monoclinic HfCaK2Se4 in P2/m
functional: HSE06
lattice constant a: 7.215 Å
lattice constant b: 4.073 Å
lattice constant c: 7.931 Å
density: 4.561 g/cm³
mean distance to the nearest neighbour: 2.868 Å
β of the conventional cell: 106.8 °

tetragonal Co2Nb2SiGe in P-4m2
functional: HSE06
lattice constant a: 3.960 Å
lattice constant c: 5.600 Å
density: 7.648 g/cm³
mean distance to the nearest neighbour: 2.420 Å
shortest distance from Co to its first shell of neighbours: 2.409 Å
longest distance from Co to its first shell of neighbours: 2.440 Å

rhombohedral Cr3V3Ge2 in R32
functional: r2SCAN
lattice constant a: 6.545 Å
lattice constant c: 8.032 Å
density: 7.591 g/cm³
mean distance to the nearest neighbour: 2.382 Å
shortest distance from Cr to its first shell of neighbours: 2.316 Å
longest distance from Cr to its first shell of neighbours: 2.838 Å

AuTaF6 in R-3
functional: r2SCAN
lattice constant a: 5.051 Å
lattice constant c: 17.41 Å
density: 6.371 g/cm³
mean distance to the nearest neighbour: 1.987 Å

cubic FeMnSi2 in Fm-3m
functional: PBEsol
lattice constant a: 5.497 Å
density: 6.678 g/cm³
mean distance to the nearest neighbour: 2.380 Å

cubic PbCaCs2Br6 in Fm-3m
functional: HSE06
lattice constant a: 11.73 Å
density: 4.088 g/cm³
mean distance to the nearest neighbour: 3.139 Å

trigonal Cd6Hg2S7Se in P3m1
functional: r2SCAN
lattice constant a: 4.201 Å
lattice constant c: 27.33 Å
density: 5.483 g/cm³
mean distance to the nearest neighbour: 2.561 Å

cubic Cu16AuAg3Hf4 in P-43m, at 3 GPa
functional: r2SCAN
lattice constant a: 6.856 Å
density: 11.60 g/cm³
mean distance to the nearest neighbour: 2.556 Å
shortest distance from Cu to its first shell of neighbours: 2.416 Å
longest distance from Cu to its first shell of neighbours: 2.440 Å
change in volume: -1.758 %

orthorhombic Al2Ba3Ge2 in Immm
functional: PBEsol
lattice constant a: 4.300 Å
lattice constant b: 5.033 Å
lattice constant c: 19.89 Å
density: 4.716 g/cm³
mean distance to the nearest neighbour: 2.962 Å

tetragonal Ni4PtPd2Mn in P4/mmm
functional: PBEsol
lattice constant a: 3.721 Å
lattice constant c: 7.181 Å
density: 11.65 g/cm³
mean distance to the nearest neighbour: 2.577 Å

AgHg2InSe2S2 in P1
functional: r2SCAN
lattice constant a: 7.294 Å
lattice constant b: 7.320 Å
lattice constant c: 8.540 Å
density: 6.498 g/cm³
mean distance to the nearest neighbour: 2.546 Å

Na2Zn7Al in P-4m2
functional: PBEsol
remark: doubtful: the k-mesh, or the interpolation on it, may be too coarse
lattice constant a: 3.896 Å
lattice constant c: 11.84 Å

hexagonal WSi2, under uniaxial strain of -0.8% in the [1-100] direction
functional: r2SCAN
lattice constant a: 4.555 Å
lattice constant c: 6.628 Å
density: 9.998 g/cm³
mean distance to the nearest neighbour: 2.565 Å
shortest distance from W to its first shell of neighbours: 2.576 Å
longest distance from W to its first shell of neighbours: 2.666 Å
experiment: unstrained WSi2 (CrSi2 type (C40), P6222): density = 10.12 g/cm³ (X-ray density); unstrained WSi2 (hexagonal, P6222): a = 4.614, c = 6.414 Å

trigonal NiKO6I in P312
functional: PBEsol
lattice constant a: 4.972 Å
lattice constant c: 6.042 Å
density: 4.116 g/cm³
mean distance to the nearest neighbour: 1.969 Å

TlSeS in P21/c, at 1.5 GPa
functional: rev-vdW-DF2
lattice constant a: 5.114 Å
lattice constant b: 8.897 Å
lattice constant c: 7.046 Å
density: 6.656 g/cm³
mean distance to the nearest neighbour: 2.512 Å
shortest distance from S to its first shell of neighbours: 2.542 Å

triclinic C30H16N9 in P-1
functional: r2SCAN+D3(BJ)
lattice constant a: 7.698 Å
lattice constant b: 12.97 Å
lattice constant c: 13.17 Å
density: 1.362 g/cm³
mean distance to the nearest neighbour: 1.157 Å
shortest distance from N to its first shell of neighbours: 1.159 Å
experiment: a = 7.727, b = 13.142, c = 13.315 Å (single crystal, 100 K, single-crystal X-ray diffraction, on the paper's own axes)

orthorhombic Ga5Cd3Mg in Fmm2
functional: r2SCAN
lattice constant a: 4.249 Å
lattice constant b: 12.97 Å
lattice constant c: 12.73 Å
density: 6.726 g/cm³
mean distance to the nearest neighbour: 2.944 Å
shortest distance from Mg to its first shell of neighbours: 2.967 Å

monoclinic PuRb2O2Cl4 in C2/m, (001) biaxial strain, ε = +2.4%
functional: PBEsol
lattice constant a: 11.68 Å
lattice constant b: 7.615 Å
lattice constant c: 5.480 Å
density: 4.030 g/cm³
mean distance to the nearest neighbour: 2.507 Å
shortest distance from Pu to its first shell of neighbours: 1.747 Å
experiment: PuRb2O2Cl4 (C2/m): a = 11.383, b = 7.534, c = 5.503 Å (100 K, X-ray diffraction, on the paper's own axes)

hexagonal NbYN2 in P63/mmc
functional: r2SCAN
lattice constant a: 3.188 Å
lattice constant c: 11.06 Å
density: 7.155 g/cm³
mean distance to the nearest neighbour: 2.280 Å

rhombohedral Al2Ga2Co3 in R-3m
functional: r2SCAN
lattice constant a: 3.995 Å
lattice constant c: 19.25 Å
density: 6.929 g/cm³
mean distance to the nearest neighbour: 2.415 Å

Cu8Ga in I4/mmm, -1% uniaxial strain along [001]
functional: r2SCAN
lattice constant a: 7.664 Å
lattice constant c: 3.611 Å
density: 9.052 g/cm³
mean distance to the nearest neighbour: 2.532 Å
shortest distance from Cu to its first shell of neighbours: 2.526 Å
longest distance from Cu to its first shell of neighbours: 2.578 Å

Nb4O5 in P42/nmc
functional: r2SCAN
lattice constant a: 6.661 Å
lattice constant c: 4.810 Å
density: 7.028 g/cm³
mean distance to the nearest neighbour: 2.095 Å
shortest distance from O to its first shell of neighbours: 2.081 Å
longest distance from O to its first shell of neighbours: 2.203 Å
experiment: a = 6.651, c = 4.814 Å (diffraction)

monoclinic Al4Pd2CaSrSi2 in C2, (100) biaxial strain, ε = -1.2%
functional: r2SCAN
lattice constant a: 5.977 Å
lattice constant b: 10.87 Å
lattice constant c: 5.806 Å
density: 4.450 g/cm³
mean distance to the nearest neighbour: 2.628 Å
shortest distance from Ca to its first shell of neighbours: 3.135 Å

orthorhombic C5BCl2MnO5 in Fdd2, at 1 GPa
functional: HSE06+D3
lattice constant a: 6.573 Å
lattice constant b: 23.26 Å
lattice constant c: 11.79 Å
density: 2.039 g/cm³
mean distance to the nearest neighbour: 1.323 Å
shortest distance from O to its first shell of neighbours: 1.140 Å
experiment: C5BCl2MnO5 (Fdd2): a = 6.776, b = 23.778, c = 12.024 Å (173 K, diffraction, on the paper's own axes)

NaTiSe4 in P21/c
functional: HSE06
lattice constant a: 13.05 Å
lattice constant b: 7.393 Å
lattice constant c: 13.09 Å
density: 4.240 g/cm³
mean distance to the nearest neighbour: 2.479 Å
β of the conventional cell: 106.5 °

trigonal Sn2Pb4Se5Te in P3m1, at 8 GPa
functional: PBEsol
lattice constant a: 4.145 Å
lattice constant c: 20.38 Å
density: 8.700 g/cm³
mean distance to the nearest neighbour: 2.912 Å
shortest distance from Pb to its first shell of neighbours: 2.930 Å
longest distance from Pb to its first shell of neighbours: 3.071 Å

monoclinic Sn2AgNi in P21/m, under uniaxial strain of -4.5% in the [010] direction
functional: PBEsol
lattice constant a: 5.619 Å
lattice constant b: 3.878 Å
lattice constant c: 7.275 Å
density: 8.988 g/cm³
mean distance to the nearest neighbour: 2.652 Å
shortest distance from Sn to its first shell of neighbours: 2.642 Å

monoclinic NaCN in Cc, at 0.5 GPa
functional: r2SCAN
lattice constant a: 6.318 Å
lattice constant b: 3.795 Å
lattice constant c: 8.402 Å
density: 1.710 g/cm³
mean distance to the nearest neighbour: 1.594 Å
experiment: NaCN (Fm-3m) at ambient pressure: density = 1.6 g/cm³ (298 K)

Hf3SnSe3Te5 in P3m1, at 3 GPa
functional: r2SCAN+D3(BJ)
lattice constant a: 3.843 Å
lattice constant c: 25.07 Å
density: 7.918 g/cm³
mean distance to the nearest neighbour: 2.763 Å
mean distance from the Sn site to its 6 nearest neighbours: 2.789 Å

C14 TaCo2 in P63/mmc, -0.5% biaxial strain in the (0001) plane
functional: r2SCAN
lattice constant a: 4.688 Å
lattice constant c: 7.735 Å
density: 13.48 g/cm³
mean distance to the nearest neighbour: 2.473 Å
shortest distance from Co to its first shell of neighbours: 2.335 Å
longest distance from Co to its first shell of neighbours: 2.363 Å
experiment: unstrained TaCo2 (α, MgZn2 type, P63/mmc): a = 4.797, c = 7.827 Å (X-ray diffraction), density = 12.73 g/cm³ (X-ray density, X-ray diffraction)

ErIrSi3 in I4mm, +0.8% uniaxial strain along [001]
functional: PBEsol
lattice constant a: 4.123 Å
lattice constant c: 9.875 Å
density: 8.779 g/cm³
mean distance to the nearest neighbour: 2.473 Å
shortest distance from Ir to its first shell of neighbours: 2.323 Å
longest distance from Ir to its first shell of neighbours: 2.347 Å

Ca2Au2Ga3Al in Cm, +2.4% uniaxial strain along [100]
functional: r2SCAN
lattice constant a: 10.58 Å
lattice constant b: 4.441 Å
lattice constant c: 6.783 Å
density: 7.405 g/cm³
mean distance to the nearest neighbour: 2.736 Å
shortest distance from Al to its first shell of neighbours: 2.626 Å